RuYCsH₆ (F4̄3m, cubic) was studied in HSE06, where its wavenumber of the lowest-lying optical phonon at the Brillouin zone centre (negative if imaginary) equals -175.2 cm⁻¹.

wurtzite CdTe (P63mc) (+1% biaxial strain in the (11-20) plane) was studied in r²SCANh+SOC, where its calculated lowest direct bandgap equals 1.385 eV, its strain-induced change in total energy equals 1.382 meV per atom and its average in-plane stress (σ_xx + σ_yy)/2 (tensile > 0) equals 0.634 GPa. Experiment gives CdTe (wurtzite, P63mc) a band gap of 1.53 eV (nanostructure, micro-photoluminescence).

AgLuO (P4/nmm, tetragonal) was studied in PBEsol, where its average DOS within approximately ±0.2 eV of the Fermi level equals 0.162 states/eV per atom, its modulus of rigidity (Hill average) equals 30.49 GPa, its Hill-averaged Young's modulus equals 81.44 GPa, its C11 equals 130.6 GPa, its C12 equals 84.72 GPa and its C13 equals 47.55 GPa.

SnZrO₄ (Cmmm, orthorhombic) was studied in PBEsol, where its volume equals 12.5 A^3/atom.

Within PBEsol, HfTi2Ga (P4/mmm) is found to have a room-temperature resistivity of 38.2 uOhm cm.

Within HSE06, MoNbTa (I4/mmm, tetragonal) is found to have a calculated band-gap energy of 0.00 eV.

FeRuTiGe (F4̄3m, cubic) (+3% axial strain in the [001] direction) was studied in r2SCAN, where its wavenumber of the lowest-lying optical phonon at the Brillouin zone centre (negative if imaginary) equals 208.6 cm⁻¹.

Au₃Nb (P4/nmm, tetragonal) was studied in PET-OMat-S (machine-learned potential), where its wavenumber of the lowest-lying optical phonon at the Brillouin zone centre (negative if imaginary) equals 42.88 cm⁻¹.

Within MACE-MPA-0 (machine-learned potential), AgYCaSrSe₄ (P2/m, monoclinic) (-1.6% (001) biaxial strain) is found to have a strain-induced change in total energy of 3.690 meV per atom and an average in-plane stress (σ_xx + σ_yy)/2 (tensile > 0) of -1.395 GPa.

Mo2PtNi (I4/mmm) was studied in HSE06 (remark: doubtful: it includes the strain energy of another functional's geometry), where its formation enthalpy equals -0.07 eV atom⁻¹.

ε-bismuth(III) oxide (Pccn, orthorhombic) (-1.5% (100) biaxial strain) was studied in PBEsol, where its volume equals 17.4 A^3/atom. Experimentally, unstrained Bi2O3 (Pccn) has a volume of 17.62 Å³/atom (293 K, diffraction).

Within LDA, Mn₂Ge (P6₃/mmc, hexagonal) (+0.5% (0001) biaxial strain) is found to have a calculated band-gap energy of 0.00 eV.

InSnS3 (P-31m) was studied in HSE06+D3(BJ), where its calculated lowest direct bandgap equals 1.922 eV.

Within HSE06, Ti5W (Cmmm) is found to have a volume of 17.0 A^3/atom.

barium zincate (Cmcm, orthorhombic) (+1% (010) biaxial strain) was studied in PBEsol+D3(BJ), where its calculated band-gap energy equals 2.33 eV.

Within MACE-MPA-0 (machine-learned potential), CaCs₂Cl₂I₂ (I4/mmm, tetragonal) (-1.5% axial strain in the [100] direction) is found to have a volume of 41.8 A^3/atom.

GaCo₂LiO₄ (I4̄2m, tetragonal) was studied in PBEsol+SOC, where its max. atomic spin moment m_s equals 2.303 μ_B and its highest atom-resolved orbital moment m_L in absolute value equals 0.178 μ_B.

Within PBEsol, CuCsS (Cmcm, orthorhombic) is found to have a wavenumber of the lowest-lying optical phonon at the Brillouin zone centre (negative if imaginary) of 32.87 cm⁻¹, a mean clamped-ion dielectric constant of 4.399 and a direction-averaged n(0) of 2.097.

SiSn (P6̄m2, hexagonal) (under 0.5 GPa pressure) was studied in r2SCAN, where its volume equals 26.9 A^3/atom.

Within PET-MAD-S 1.6 (machine-learned potential), Cu2ZnSiS2Te2 (C2) (+1.5% biaxial strain in the (001) plane) is found to have a volume of 22.2 A^3/atom.

Within PBEsol, Pd₂Rb₄AsP₃ (Pm, monoclinic) (remark: doubtful) is found to have an electron band mass of 0.66 m_e.

indium(III) phosphide was studied in PET-OMAD-S (machine-learned potential), where its modulus of rigidity (Hill average) equals 31.61 GPa, its Hill-averaged Young's modulus equals 81.32 GPa, its C11 equals 90.39 GPa, its C12 equals 49.95 GPa, its C44 equals 42.64 GPa and its Poisson's ratio (Voigt–Reuss–Hill average) equals 0.286. As measured, it has a shear modulus of 36.5 GPa (zincblende, isotropic polycrystal average), a Young's modulus of 89 GPa, a C11 of 102.2 GPa (single crystal, 298 K), a C12 of 57.6 GPa (single crystal, 298 K), a C44 of 45.6 GPa (298 K) and a Poisson's ratio of 0.292 (isotropic average of measured elastic constants).

Within PBEsol, YAgFr₂Br₂Cl₄ (I4/mmm, tetragonal) is found to have an orientationally averaged effective hole mass (harmonic average) of 0.720 m_e, a modulus of rigidity (Hill average) of 9.48 GPa, a Hill-averaged Young's modulus of 25.54 GPa, a C11 of 42.21 GPa and a C12 of 18.51 GPa.

HgB₂C₈N₈ (P3̄m1, trigonal) was studied in LDA, where its electron band mass equals 1.58 m_e.

MgZrTiO5 (Cmc21) was studied in optB88-vdW, where its calculated lowest direct bandgap equals 3.356 eV.

Within HSEsol, AlSc₄CuTe₈ (P4̄2m, tetragonal) (remark: without LO-TO splitting) is found to have an ω_max(Γ) of 316 cm⁻¹.

Within PBEsol, Ti₄N₂PAs (P6̄m2, hexagonal) (remark: without LO-TO splitting) is found to have an ω_max(Γ) of 562 cm⁻¹.

Within HISS, Ag₂CaSiS₄ (I222, orthorhombic) is found to have a B_0 of 48 GPa.

Zn₃AuPd₂ (P4/mmm, tetragonal) (+1% (001) biaxial strain) was studied in PBEsol (remark: without LO-TO splitting), where its ω_max(Γ) equals 203 cm⁻¹.

Within HSE06, AlInSc₂N₄ (R3̄m, rhombohedral) is found to have a calculated lowest direct bandgap of 3.352 eV.

NaScAg2Cl6 (R3) was studied in MACE-MPA-0 (machine-learned potential), where its volume equals 25.0 A^3/atom.

GaNiHf₂ (P4/mmm, tetragonal) was studied in r2SCAN, where its basal-plane ρ_e-ph at 300 K equals 74.70 uOhm cm, its c-axis electron-phonon resistivity at 300 K equals 50.51 uOhm cm, its electron-phonon mass enhancement parameter λ equals 1.128 and its mean free path l_e of conduction electrons at 300 K equals 2.086 nm.